Simulation summary

In experiments on LaGaO3 (Pnma), the volume is 11.74 Å³/atom (diffraction).
Task: estimate the CHGNet 0.3.0 (machine-learned potential) result for orthorhombic LaGaO₃ [Pnma].
Answer: volume 12 Å³/atom

Q: What does DFT-PBEsol give for Fe2 Mn1 Pd3 [P2/m] (using the MnFe₂Ni₃ cell parameters)?
A: The density of states within about 0.2 eV of the Fermi level is 0.836 states/eV per atom, the spin polarisation near the Fermi level is 2.03 % and the largest spin moment on one atom is 2.901 μB.

Task: estimate the DFT (LDA) result for AgIn [P4/mmm].
Answer: density of states within about 0.2 eV of the Fermi level 0.361 states/eV per atom and mean Fermi velocity 11.83 10⁵ m/s

Experiment gives Mg1 O2 Zn1 (alloy, P63mc) a band gap of 4.5 eV (film).
Task: estimate the HSE06@PBE result for Mg1 O2 Zn1 [R3̄m] (+2% (0001) biaxial strain).
Answer: calculated band gap 4.3 eV

Task: estimate the DFT-PBEsol result for Ba1 Hf1 O6 Sr1 Zr1 [F4̄3m].
Answer: calculated smallest direct gap 3.421 eV

Task: estimate the WC result for Ge2 N4 Si1 [I4̄2d] (-0.5% (001) biaxial strain).
Answer: volume 11 Å³/atom

Task: estimate the MACE-MPA-0 (machine-learned potential) result for Al1 Ga2 O6 Sc1 [R3].
Answer: shear modulus (Hill average) 86.70 GPa, Young's modulus (Hill average) 225.5 GPa, elastic constant C11 343.0 GPa, elastic constant C12 156.1 GPa, elastic constant C13 107.8 GPa and elastic constant C33 282.2 GPa

Task: estimate the PBE+D3(BJ) result for Mo3 S6 Se2 W1 [Pm] (ε_[010] = +1%, uniaxial) (remark: doubtful).
Answer: mean electron mass 0.70 m_e

Task: estimate the PET-OMat-S (machine-learned potential) result for Ca2 Mn1 O8 Ti2 [C2/m] (+2% (001) biaxial strain).
Answer: lowest optical phonon at the zone centre (negative if imaginary) 38.23 cm⁻¹

Q: What does HSEsol give for Hg2SeTe [P-4m2] (on the lattice of Cd2SeTe)?
A: The calculated band gap is 0.0 eV.

Task: estimate the DFT-r2SCAN result for Al1 As1 In3 P3 [P3m1] (ε_[0001] = +1.5%, uniaxial).
Answer: mean electron mass 0.09 m_e

Q: What does DFT-r2SCAN give for Hf1 Si4 Ti3 [Pmmm] (at a pressure of 2.5 GPa)?
A: The volume is 15 Å³/atom.

Q: What does DFT-PBEsol give for InGaAlSb3 [P3m1]?
A: The lowest optical phonon at the zone centre (negative if imaginary) is 32.65 cm⁻¹.

Experimentally, HInO2 (Pmn21) has an optical gap of 3.7 eV (at an unstated temperature, by diffuse reflectance, on a powder).
Task: estimate the HSE06@PBE result for pyrite-type HInO₂ (initial space group Pa-3).
Answer: calculated band gap 3.5 eV

Task: estimate the DFT-PBEsol result for Cu2 Pd1 Sn1 [P2₁/m] (+0.5% (001) biaxial strain).
Answer: density of states within about 0.2 eV of the Fermi level 0.351 states/eV per atom, energy relative to the unstrained cell 0.335 meV/atom and mean in-plane stress, positive in tension 0.873 GPa

Q: What does vdW-DF-C09 give for AuCuCoSn [P3m1]?
A: The energy of formation is 0.3 eV/atom.

Q: What does DFT-HSE06 give for Al1 As3 Ga3 Sb1 [P3m1] (-2.4% (101̄0) biaxial strain) (remark: doubtful: the step to a band edge, which was taken from another method's bands, may not hold here)?
A: The calculated band gap is 0.0 eV.

Task: estimate the DFT-PBEsol result for ZrTiN2 [P4/mmm] (at 3 GPa).
Answer: density of states within about 0.2 eV of the Fermi level 0.406 states/eV per atom and mean Fermi velocity 7.405 10⁵ m/s

Measurements on RhTe2 (Pa-3) find a volume of 22.27 Å³/atom (diffraction).
Q: What does PET-OMat-S (machine-learned potential) give for pyrite-type RhTe₂?
A: The volume is 23 Å³/atom.

Task: estimate the DFT-PBEsol result for a sheet of WSeTe.
Answer: ionization energy 4.8 eV

Task: estimate the optB88-vdW result for Hf2 O9 Sr3 Zr1 [P4/mmm].
Answer: mean electron mass 0.51 m_e

Task: estimate the DFT-PBEsol result for Zn2InAl3O8 [R-3m] (at 12 GPa).
Answer: volume 10 Å³/atom

Q: What does PBE+D3(BJ) give for C1 Li2 Mg2 O1 [R3m]?
A: The volume is 11 Å³/atom.

Task: estimate the DFT-PBE result for YSc2InN4 [R3m].
Answer: hole mass (harmonic mean over directions) 0.420 m_e